First-principles data

[PBE+D3(BJ)] 3R-MoSSe, two-dimensional (2D) nanosheet, 1 layer: computed band gap = 1.68 eV; vs measured: MoSSe (P3m1): band gap = 1.96 eV (film, 1 layer, 13 K, scanning tunnelling spectroscopy)
[HSE06] B1 scandium(III) nitride(001) slab, 11.3 Å film: computed band gap = 1.00 eV; vs measured: bulk ScN (Fm-3m): band gap = 0.9 eV